Computed values

According to PBEsol, NaLiMn3O6 (space group #5) (+3% [100] uniaxial strain) has a lattice constant a of 5.466 Å, a lattice constant b of 8.378 Å, a lattice constant c of 5.507 Å, a density of 4.118 g/cm³, a mean distance to the nearest neighbour of 1.950 Å and a shortest distance from Mn to its first shell of neighbours of 1.875 Å.
At the LDA level, AlBN2 (space group #25) (at 4 GPa) shows a volume of 10.1 Å³/atom.
According to PET-OMAD-S (machine-learned potential), Ga4Al4As7Sb (space group #6) (-3% [001] uniaxial strain, lateral dimensions fixed) has an energy relative to the unstrained cell of 8.493 meV/atom and a uniaxial stress, positive in tension of -3.916 GPa.
According to MACE-MPA-0+D3(BJ) (machine-learned potential), YAlO3 (space group #167) has an energy of formation of -3.55 eV/atom. Experimentally, YAlO3 (perovskite, Pnma) has a formation enthalpy of -1813.4 kJ/mol (298 K).
According to HSE06, SiO2 (space group C2/c) (-2.25% biaxial strain in the (001) plane) has a calculated smallest direct gap of 7.446 eV. Measurements on unstrained SiO2 (P42/mnm) find an optical gap of 8.75 eV (single crystal, 290 K, optical absorption threshold).
At the PBEsol level, a free-standing 2D crystal of Bi2Te2S (under an in-plane biaxial strain of +1%) shows a hole mass (harmonic mean over directions) of 0.353 m_e.
According to PBE, a free-standing 2D crystal of InTe (same cell size and shape as InSe) has a mean distance to the nearest neighbour of 2.811 Å, a height between the outermost atoms of 5.891 Å and a mean distance from the Te site to its 3 nearest neighbours of 2.819 Å.
At the GFN1-xTB (tight binding) level, hcp Cu (at 9 GPa) shows a volume of 12.7 Å³/atom. When Cu (Fm-3m) at ambient pressure is measured, the volume is 11.49 Å³/atom (180 K, diffraction).
At the PBE level, wurtzite AlAs (space group P63mc) (-3% biaxial strain in the (0001) plane) shows an energy relative to the unstrained cell of 21.68 meV/atom and a mean in-plane stress, positive in tension of -5.101 GPa.
According to PBEsol, NbTaV2Si4 (space group #47) has a longest distance from V to its first shell of neighbours of 2.961 Å.
At the r2SCAN+rVV10 level, BaPbHf2O6 (space group P4/mmm) shows a calculated smallest direct gap of 4.048 eV.
At the WC level, In3NSb2 (space group #71) (at 4.5 GPa) shows a density of states within about 0.2 eV of the Fermi level of 0.320 states/eV per atom.
According to WC, CoTi (space group #221) (same cell size and shape as CoFe) has a net moment of 0.00 μB/atom.
At the HSE06@PBE level, rhombohedral KNbO3 (-0.8% equibiaxial strain in (0001)) shows a calculated smallest direct gap of 5.062 eV.
At the HSE06 level, tetragonal perovskite PbTiO3 shows a calculated smallest direct gap of 3.916 eV.
According to PET-OMat-S (machine-learned potential), Sn3Si5 (space group #35) has an energy of formation of 0.16 eV/atom.
At the PBEsol level, ReMoO6 (space group #191) (+1% equibiaxial strain in (10-10)) (remark: doubtful) shows a density of states within about 0.4 eV of the Fermi level of 0.241 states/eV per atom and an energy relative to the unstrained cell of 3.919 meV/atom.
According to GW (G0W0 from PBE), AlB3N4 (space group #156) (-1% equibiaxial strain in (11-20)) has a calculated smallest direct gap of 6.676 eV.
At the PBEsol level, Fe2Co3Cu3 (space group P-4m2) shows a net moment of 1.30 μB/atom.
At the PBE+D3(BJ) level, BiSbNb2Cl16 (space group #5) (+2% [010] uniaxial strain) shows a volume of 28.9 Å³/atom.
According to PBEsol, ScInAl2N4 (space group P3m1) (-3% biaxial strain in the (10-10) plane, other dimensions held) has a static permittivity of 10.6.
At the PET-MAD-S 1.6 (machine-learned potential) level, In3GaAsSb3 (space group Amm2) shows an energy of formation of -0.26 eV/atom.
According to HSE06@PBE, SnCdSeTe (space group #31) has a calculated band gap of 0.54 eV.
At the TPSS level, Al8As7Sb (space group #6) (-1.2% [010] uniaxial strain) (remark: doubtful) shows a mean electron mass of 0.31 m_e.
At the PBEsol level, YAgSe2 (space group P212121) shows a volume of 23.7 Å³/atom.
At the PBEsol level, Pb3Si3WO12 (space group #146) shows a calculated smallest direct gap of 3.791 eV.
According to MACE-MPA-0+D3(BJ) (machine-learned potential), Ga2AlAs3 (space group #156) has a bulk modulus of 79 GPa.
According to PW91, HfZrO4 (space group #50) has a calculated smallest direct gap of 4.363 eV.
According to rev-vdW-DF2, GeNbCSn (space group #160) has a density of states within about 0.2 eV of the Fermi level of 0.471 states/eV per atom and a mean Fermi velocity of 6.317 10⁵ m/s.
At the PBE level, RbScTi2O6 (space group #121) shows a mean electron mass of 1.33 m_e.
At the WC level, B2NP (space group P-6m2) shows a calculated smallest direct gap of 0.519 eV.
At the PET-MAD-S 1.6 (machine-learned potential) level, GaAl3PSb3 (space group Cm) shows an energy of formation of -0.31 eV/atom.